Calculated properties

[HSE] trigonal Ti6N in P-31m: lowest optical phonon at the zone centre (negative if imaginary) = 177.8 cm⁻¹
[vdW-DF2] orthorhombic CuLaBaS2Se in Cmcm: hole mass (harmonic mean over directions) = 0.834 m_e
[DFT-LDA] tetragonal Ga2NiSe4 in I-4: volume = 21.6 Å³ per atom
[OFR2] orthorhombic GaSbNAs in Pmn2_1: volume = 19.5 Å³ per atom
[MACE-MPA-0 (machine-learned potential)] cubic Zn4SiGeO8 in F-43m: volume = 10.5 Å³ per atom
[TM] tetragonal AlGa2Ta in I4/mmm: density of states within about 0.2 eV of the Fermi level = 0.177 states/eV per atom, mean Fermi velocity = 3.338 10⁵ m/s
[HSE] rhombohedral InAuPtLa in R3m (remark: doubtful: it includes the strain energy of another functional's geometry): formation energy = -0.88 eV per atom
[PBEsol+SOC] tetragonal CuMn in P4/mmm: density of states within about 0.4 eV of the Fermi level = 0.738 states/eV per atom, largest spin moment on one atom = 2.923 μB, largest orbital moment on one atom, in size = 0.019 μB
[HSE06+BSE] w-boron nitride in P6_3mc: refractive index at 589 nm with excitons = 2.082; vs experiment: BN (zincblende, F-43m): refractive index = 2.1
[r²SCAN] monoclinic Re2WS2Se4 in Cm: calculated smallest direct gap = 0.506 eV
[r²SCAN] monoclinic InBiS3 in P2_1/m, -1.6% biaxial strain in the (010) plane (remark: doubtful: two programs disagree under PBEsol): lattice constant c = 9.873 Å
[GGA-PBEsol] TiNb4AlC2 in P-6m2: density of states within about 0.2 eV of the Fermi level = 0.804 states/eV per atom
[GGA-PBEsol] W4SiGe7 in Imm2: volume = 14.7 Å³ per atom
[Stillinger-Weber (force field)] Cd4Zn3S6Se in R3m, at 4 GPa: volume = 21.8 Å³ per atom
[PET-OMAD-S (machine-learned potential)] AuCoO2 in R-3m (remark: without LO-TO splitting): highest zone-center phonon = 635 cm⁻¹
[MACE-MPA-0 (machine-learned potential)] orthorhombic GaNi4Sc in Cmmm: formation energy = -0.44 eV per atom
[optPBE-vdW] TaCu3Al2 in P4/mmm: volume = 14.0 Å³ per atom
[revTPSS] monoclinic Mo3S4SeTe in Cm: calculated smallest direct gap = 1.436 eV
[WC] tetragonal GaCu2Si in P4/mmm, on the lattice of Ni2GaSi (remark: doubtful): mean Fermi velocity = 8.754 10⁵ m/s
[PET-OMat-S (machine-learned potential)] hexagonal ZnNb4GeC2 in P-6m2: elastic constant C44 = 101.4 GPa, Poisson's ratio (Hill average) = 0.266, longitudinal speed of sound in a polycrystal = 6.133 km/s, transverse speed of sound in a polycrystal = 3.465 km/s, elastic Debye temperature = 468.2 K
[r²SCAN] hcp ruthenium: elastic constant C13 = 191.3 GPa, elastic constant C33 = 683.1 GPa, elastic constant C44 = 197.0 GPa, Poisson's ratio (Hill average) = 0.248, longitudinal speed of sound in a polycrystal = 7.050 km/s, transverse speed of sound in a polycrystal = 4.079 km/s; vs experiment: C13 = 167.4 GPa (hexagonal, single crystal, 293 K, ultrasonic), C33 = 624 GPa (hcp, 300 K), C44 = 189.2 GPa (hexagonal, single crystal, 293 K, ultrasonic), Poisson's ratio = 0.251 (hcp), longitudinal speed of sound = 6530 m/s (hcp, 293 K), transverse speed of sound = 3740 m/s (hcp)
[r²SCAN] rhombohedral ordered In1.5Al0.5O3 in R3: volume = 11.5 Å³ per atom
[DFT-LDA] Sc3Al in Pm-3m: calculated band gap = 0.00 eV
[DFT-LDA] monoclinic Ge3SeTe2 in C2/c: calculated smallest direct gap = 0.279 eV
[HSEsol] GaAl3N4 in P3m1, at 20 GPa: calculated smallest direct gap = 5.346 eV; vs experiment: Al0.75Ga0.25N (alloy, wurtzite, P63mc): band gap = 5.25 eV (film, 300 K, deep-UV photoluminescence)
[r²SCAN] tetragonal Ga6PdCa in P4/mmm, on the lattice of CaPdAl6 (remark: without LO-TO splitting): highest zone-center phonon = 220 cm⁻¹
[DFT-LDA] orthorhombic Cu4BaAs2 in Cmmm, +1.2% biaxial strain in the (100) plane: density of states within about 0.2 eV of the Fermi level = 0.373 states/eV per atom
[r2SCAN+rVV10] CoAlO3 in R-3: formation energy = -2.33 eV per atom
[r²SCAN] Mg3CdZn2O6 in P3m1: formation energy = -2.19 eV per atom
[PET-MAD-S 1.6 (machine-learned potential)] monoclinic Ti4As4TeSe3 in C2: transverse speed of sound in a polycrystal = 3.110 km/s, elastic Debye temperature = 385.7 K
[HSEsol] cubic Ga2Sc6O in Fm-3m (remark: doubtful: the average over energy may be far from the value at the Fermi level itself, and can even change the other way): density of states within about 0.2 eV of the Fermi level = 0.747 states/eV per atom
[HSE06+D3(BJ)] rhombohedral gallium(II) sulfide in R3m: calculated band gap = 2.35 eV; vs experiment: GaS (3-layer polytype, R3m): band gap = 2.53 eV (nanostructure, optical)